Simulation summary

compound; space group; system; theory; result; expt.
MgRh2NiC; No. 123; -; DFT-r2SCAN; "lattice constant a 4.045 Å; lattice constant c 3.763 Å; density 8.114 g/cm³; mean distance to the nearest neighbour 2.114 Å; shortest distance from Mg to its first shell of neighbours 2.762 Å; longest distance from Mg to its first shell of neighbours 2.860 Å"; -
ordered Si0.5Ge0.5; No. 146; external pressure of 7.5 GPa; DFT-r2SCAN; "lattice constant a 9.350 Å; lattice constant c 5.727 Å; density 4.628 g/cm³; mean distance to the nearest neighbour 2.345 Å; shortest distance from Ge to its first shell of neighbours 2.346 Å; longest distance from Ge to its first shell of neighbours 2.416 Å"; -
InSbTe4; No. 12; -; DFT-PBEsol; "lattice constant a 13.39 Å; lattice constant b 4.327 Å; lattice constant c 7.504 Å; density 6.887 g/cm³; mean distance to the nearest neighbour 3.012 Å; β of the conventional cell 124.1 °"; -
SnPtS2Se2; No. 12; -; r2SCAN+rVV10; "lattice constant a 13.37 Å; lattice constant b 3.670 Å; lattice constant c 6.349 Å; density 6.353 g/cm³; mean distance to the nearest neighbour 2.477 Å; β of the conventional cell 115.9 °"; -
Nb3Te; No. 223; -; DFT-PBEsol; "lattice constant a 5.226 Å; density 9.454 g/cm³; mean distance to the nearest neighbour 2.690 Å; mean distance from Te to its 12 nearest neighbours 2.921 Å"; a = 5.261 Å
TiSe2 (titanium diselenide); No. 160; -; r2SCAN+D3(BJ); "lattice constant a 3.480 Å; lattice constant c 18.89 Å; density 5.174 g/cm³; mean distance to the nearest neighbour 2.565 Å"; TiSe2 (hexagonal, P-3m1): density = 5.26 g/cm³
InAl2P3; Imm2; -; DFT-PBEsol; "lattice constant a 3.956 Å; lattice constant b 11.86 Å; lattice constant c 5.598 Å; density 3.309 g/cm³; mean distance to the nearest neighbour 2.388 Å; shortest distance from In to its first shell of neighbours 2.519 Å"; -
MgTe (magnesium telluride); No. 160; biaxial ε∥ = -0.5%, (0001) plane; DFT-r2SCAN; "lattice constant a 4.553 Å; lattice constant c 33.70 Å; density 3.753 g/cm³; mean distance to the nearest neighbour 2.792 Å; shortest distance from Te to its first shell of neighbours 2.791 Å; longest distance from Te to its first shell of neighbours 2.801 Å"; unstrained MgTe (wurtzite, P63mc): density = 3.85 g/cm³
ordered Sn0.5Ge0.25Si0.25; No. 25; under uniaxial strain of -0.75% in the [010] direction; DFT-r2SCAN; "lattice constant a 4.243 Å; lattice constant b 4.265 Å; lattice constant c 6.131 Å; density 5.061 g/cm³; mean distance to the nearest neighbour 2.555 Å; shortest distance from Sn to its first shell of neighbours 2.601 Å"; -
chalcopyrite silver aluminum telluride; -; external pressure of 8 GPa; DFT-r2SCAN; "lattice constant a 6.138 Å; lattice constant c 11.50 Å; density 5.980 g/cm³; mean distance to the nearest neighbour 2.572 Å; shortest distance from Ag to its first shell of neighbours 2.670 Å; longest distance from Ag to its first shell of neighbours 2.670 Å"; AgAlTe2 (chalcopyrite, I-42d) at ambient pressure: a = 6.309, c = 11.85 Å (298 K)
YTlSSe; No. 187; -; DFT-r2SCAN; "lattice constant a 4.083 Å; lattice constant c 15.31 Å; density 6.077 g/cm³; mean distance to the nearest neighbour 2.922 Å; shortest distance from Tl to its first shell of neighbours 3.262 Å; longest distance from Tl to its first shell of neighbours 3.307 Å"; -
Ca5B3O9F; No. 8; external pressure of 6 GPa; DFT-r2SCAN; "lattice constant a 8.000 Å; lattice constant b 15.73 Å; lattice constant c 3.460 Å; density 3.072 g/cm³; mean distance to the nearest neighbour 1.668 Å; shortest distance from F to its first shell of neighbours 2.322 Å"; Ca5B3O9F (Cm): a = 8.129, b = 16.051, c = 3.539 Å (diffraction structure determination, on the paper's own axes)
GaAl4P2As3; No. 119; under uniaxial strain of -0.75% in the [110] direction; DFT-r2SCAN; "lattice constant a 3.944 Å; lattice constant c 28.03 Å; density 3.536 g/cm³; mean distance to the nearest neighbour 2.414 Å; shortest distance from Ga to its first shell of neighbours 2.388 Å; longest distance from Ga to its first shell of neighbours 2.388 Å"; -
Al2B3N5; No. 119; -; DFT-HSE06; "lattice constant a 2.733 Å; lattice constant c 20.05 Å; density 3.470 g/cm³; mean distance to the nearest neighbour 1.677 Å; shortest distance from Al to its first shell of neighbours 1.815 Å; longest distance from Al to its first shell of neighbours 1.825 Å"; -
Tl3VSe4; No. 217; biaxial ε∥ = +3%, (111) plane; DFT-r2SCAN; "lattice constant a 7.895 Å; density 6.631 g/cm³; mean distance to the nearest neighbour 2.630 Å; shortest distance from V to its first shell of neighbours 2.272 Å; longest distance from V to its first shell of neighbours 2.288 Å; strain normal to the (111) plane -3.429 %"; -
hexagonal palladium monotelluride; -; -; DFT-PBEsol; "lattice constant a 4.160 Å; lattice constant c 5.612 Å; density 9.243 g/cm³; mean distance to the nearest neighbour 2.781 Å"; a = 4.127 Å (NiAs type), density = 9.18 g/cm³ (kotulskite, nickeline type)
Be3N2 (beryllium nitride); No. 194; biaxial ε∥ = +2.4%, (0001) plane; DFT-HSE06; "lattice constant a 2.896 Å; lattice constant c 9.618 Å; density 2.617 g/cm³; mean distance to the nearest neighbour 1.693 Å; shortest distance from Be to its first shell of neighbours 1.653 Å; longest distance from Be to its first shell of neighbours 1.833 Å"; "unstrained Be3N2 (P63/mmc): a = 2.841, c = 9.693 Å (diffraction); unstrained Be3N2 (β, hexagonal, P63/mmc): density = 2.71 g/cm³ (theoretical (X-ray) density)"
NaSnGaF6; No. 149; -; DFT-r2SCAN; "lattice constant a 5.488 Å; lattice constant c 4.946 Å; density 4.188 g/cm³; mean distance to the nearest neighbour 1.998 Å"; -
Ca2RhNiZn; No. 44; external pressure of 6 GPa; DFT-r2SCAN; "lattice constant a 4.043 Å; lattice constant b 8.406 Å; lattice constant c 5.330 Å; density 5.631 g/cm³; mean distance to the nearest neighbour 2.607 Å; shortest distance from Ca to its first shell of neighbours 2.847 Å"; -
ordered W0.25Mo0.75Se2; No. 187; -; r2SCAN+D3(BJ); "lattice constant a 3.300 Å; lattice constant c 26.06 Å; density 7.455 g/cm³; mean distance to the nearest neighbour 2.526 Å; shortest distance from Mo to its first shell of neighbours 2.524 Å; longest distance from Mo to its first shell of neighbours 2.525 Å"; -
GeBi2Te4; No. 166; under uniaxial strain of +0.75% in the [1-100] direction; r2SCAN+rVV10; "lattice constant a 4.355 Å; lattice constant c 41.85 Å; density 7.285 g/cm³; mean distance to the nearest neighbour 3.028 Å; shortest distance from Te to its first shell of neighbours 2.999 Å; longest distance from Te to its first shell of neighbours 3.263 Å"; unstrained GeBi2Te4 (trigonal, R-3m): a = 4.322 Å, density = 7.512 g/cm³ (calculated from X-ray cell)
Cs2InBr5; No. 123; -; DFT-HSE06; "lattice constant a 7.872 Å; lattice constant c 5.528 Å; density 3.781 g/cm³; mean distance to the nearest neighbour 2.982 Å; mean distance from Cs to its 10 nearest neighbours 3.927 Å"; -
beta-MoB2; R-3m; at 2.5 GPa; DFT-r2SCAN; "lattice constant a 3.004 Å; lattice constant c 20.84 Å; density 7.194 g/cm³; mean distance to the nearest neighbour 1.929 Å; shortest distance from B to its first shell of neighbours 1.735 Å; longest distance from B to its first shell of neighbours 1.842 Å"; "MoB2 (R-3m): a = 3.01 Å (synchrotron XRD at 0.3 GPa); MoB2 (rhomb, R-3m) at ambient pressure: density = 7.12 g/cm³"
Cd3Zn2Se2Te3; No. 44; biaxial ε∥ = +1%, (010) plane; DFT-HSE06; "lattice constant a 4.426 Å; lattice constant b 4.364 Å; lattice constant c 31.51 Å; density 5.505 g/cm³; mean distance to the nearest neighbour 2.679 Å; shortest distance from Te to its first shell of neighbours 2.663 Å"; -
ordered Mg0.75Zn0.25O; No. 187; under uniaxial strain of +1% in the [11-20] direction; DFT-r2SCAN; "lattice constant a 3.469 Å; lattice constant c 8.428 Å; density 3.794 g/cm³; mean distance to the nearest neighbour 2.010 Å; shortest distance from O to its first shell of neighbours 2.010 Å; longest distance from O to its first shell of neighbours 2.137 Å"; -
CaAl2Te4; No. 125; biaxial ε∥ = -1%, (001) plane; DFT-r2SCAN; "lattice constant a 8.078 Å; lattice constant c 6.757 Å; density 4.552 g/cm³; mean distance to the nearest neighbour 2.737 Å; shortest distance from Al to its first shell of neighbours 2.620 Å; longest distance from Al to its first shell of neighbours 2.646 Å"; -
eta-Ti3N2; R-3m; at 10 GPa; DFT-r2SCAN; "lattice constant a 2.954 Å; lattice constant c 21.22 Å; density 5.330 g/cm³; mean distance to the nearest neighbour 2.069 Å; shortest distance from N to its first shell of neighbours 2.061 Å; longest distance from N to its first shell of neighbours 2.099 Å"; -
PbSi3CGe3; Pmm2; +1.2% biaxial strain in the (100) plane; DFT-r2SCAN; "lattice constant a 3.870 Å; lattice constant b 7.718 Å; lattice constant c 5.550 Å; density 5.223 g/cm³; mean distance to the nearest neighbour 2.198 Å; shortest distance from C to its first shell of neighbours 1.910 Å"; -
SbN2F5; No. 71; -; r2SCAN+D3(BJ); "lattice constant a 4.055 Å; lattice constant b 7.541 Å; lattice constant c 8.761 Å; density 3.034 g/cm³; mean distance to the nearest neighbour 1.685 Å"; -
C (carbon); No. 227; under uniaxial strain of -2.4% in the [111] direction; DFT-r2SCAN; "lattice constant a 3.535 Å; density 3.614 g/cm³; mean distance to the nearest neighbour 1.508 Å; shortest distance from C to its first shell of neighbours 1.508 Å; longest distance from C to its first shell of neighbours 1.538 Å; mean transverse strain 0.123 %"; unstrained C (diamond, Fd-3m): a = 3.567 Å (300 K), density = 3.52 g/cm³ (CVD)
PdNiSn4; No. 123; -; DFT-r2SCAN; "lattice constant a 4.477 Å; lattice constant c 6.418 Å; density 8.262 g/cm³; mean distance to the nearest neighbour 2.732 Å; shortest distance from Ni to its first shell of neighbours 2.721 Å; longest distance from Ni to its first shell of neighbours 2.721 Å"; -
KMg4SbBi2; P4/mmm; +0.8% uniaxial strain along [001]; DFT-HSE06; "lattice constant a 4.738 Å; lattice constant c 11.31 Å; density 4.422 g/cm³; mean distance to the nearest neighbour 3.041 Å; shortest distance from K to its first shell of neighbours 3.989 Å; longest distance from K to its first shell of neighbours 4.738 Å"; -